Task: estimate the PBEsol with the coupling to phonons result for ZrSiS (I4/mmm).
Answer: Sommerfeld coefficient γ 3.16 mJ/(mol K²)

Q: What does a calculation of effective masses (r2SCAN on HSE06's structure, without spin-orbit coupling) give for zircon-type YAsO4?
A: The hole mass in the lightest direction is 2.61 mₑ, the hole mass in the heaviest direction is 6.51 mₑ, the holes' distance to the next band at their edge is 0.36 eV, the electrons' least distance to the next band, among the states near their edge is 1.86 eV, the holes' least distance to the next band, among the states near their edge is 0.02 eV and the distance from the electrons' edge to the other spin's is 0.00 eV.

Q: What does an optimally tuned hybrid with spin-orbit coupling give for CsKSnF4 (Pnma)?
A: The calculated band gap is 3.80 eV.

Q: What does vdW-DF-cx give for HoSI (Pmmn)?
A: The formation energy is -1.84 eV/atom.

Q: What does rev-vdW-DF2 give for Hf2B2Bi (P-6m2)?
A: The calculated band gap is 0.00 eV.

Q: What does r2SCAN+rVV10 give for CuAlI4 (P-43m)?
A: The field gradient Vzz at I is 64.79 10²¹ V/m², the asymmetry η of the gradient at I is 0.00 and the frequency of ¹²⁷I's highest NQR line is 323.3 MHz.

Task: estimate the HSE06+D3 result for La2I3Cl3 (P-6).
Answer: volume 30.4 Å³/atom

Q: What does GGA-PBE give for Li2Pb (Cmcm)?
A: The volume is 20.3 Å³/atom.

Task: estimate the r²SCAN result for FePdBe2 (I4/mmm).
Answer: volume 10.6 Å³/atom

Q: What does r²SCAN give for Mg9Se8Br2 (R-3m)?
A: The electronic permittivity by r2SCAN is 5.14.

In experiments on Sc2Si2O7 (C2/m), the volume is 11.47 Å³/atom (diffraction).
Q: What does r²SCAN give for thortveitite (Sc2Si2O7) (C2/m)?
A: The volume is 11.5 Å³/atom.

Q: What does r²SCAN give for Rh2CoAl (Fm-3m)?
A: The magnetic moment is 0.75 μB/atom.

Task: estimate the r²SCAN result for BiGaO3 (Pc).
Answer: static dielectric constant 32.9

Q: What does rev-vdW-DF2 give for Cs3Cl2 (R-3m)?
A: The density is 2.91 g/cm³ and the states at Fermi level is 0.262 per eV per atom.

Task: estimate the r2SCAN+rVV10 result for BaAlI7 (P-421m).
Answer: calculated least direct gap 2.09 eV

Q: What does r²SCAN give for BaIrIn2 (Cmcm)?
A: The density is 8.81 g/cm³, the energy above competing phases is -5 meV/atom, the cohesive energy is 3.99 eV/atom and the states at Fermi level is 0.48 per eV per atom.